DFT results

DFT (PBE) gives As2Ca5Sb (#140) a cell volume per atom of 28.4 Å³ per atom.
HSEsol gives MgS4SiSr (#82) a cell volume per atom of 22.9 Å³ per atom.
r2SCAN meta-GGA gives the rhodium telluride RhTe4 (#14) a cell volume per atom of 28.5 Å³ per atom.
r2SCAN meta-GGA predicts that CdVF6 (R-3) has a cell volume per atom of 13.7 Å³ per atom.
In the lab, LuNi4Sn (F-43m) shows a volume of 14.18 Å³/atom (diffraction). DFT (PBE) predicts that intermetallic LuNi4Sn (#216) has a cell volume per atom of 14.3 Å³ per atom.
In experiments on MgAl2S4 (Pnma), the volume is 19.10 Å³/atom (diffraction). r2SCAN meta-GGA predicts that the magnesium aluminum sulfide MgAl2S4 (#160) has a cell volume per atom of 18.8 Å³ per atom.
DFT (PBE) gives intermetallic Ti3VGa4 (#123) a cell volume per atom of 15.3 Å³ per atom.
r²SCAN+rVV10 gives ordered ZrI0.5Br1.5 (#6) a cell volume per atom of 27.3 Å³ per atom.
r2SCAN meta-GGA predicts that CsIn2SbO6 (C2/m) has a cell volume per atom of 19.3 Å³ per atom.
r²SCAN+rVV10 gives Be2O2Sb (#14) a cell volume per atom of 15.0 Å³ per atom.
r2SCAN meta-GGA gives B2C5Os3W5 (#160) (NM calculation) a cell volume per atom of 10.7 Å³ per atom.
r2SCAN meta-GGA gives the cesium lithium zirconium selenide CsLiZrSe3 (#63) (NM calculation) a cell volume per atom of 27.7 Å³ per atom.
r2SCAN meta-GGA gives AgCrF5 (C2/c) a cell volume per atom of 13.2 Å³ per atom.
r2SCAN meta-GGA predicts that GeSi2O6 (C2) has a cell volume per atom of 12.9 Å³ per atom.
DFT (PBE) predicts that F6O2Pb5 (#1) has a cell volume per atom of 22.2 Å³ per atom.
r2SCAN meta-GGA predicts that CoGeS3 (#132) has a cell volume per atom of 21.6 Å³ per atom.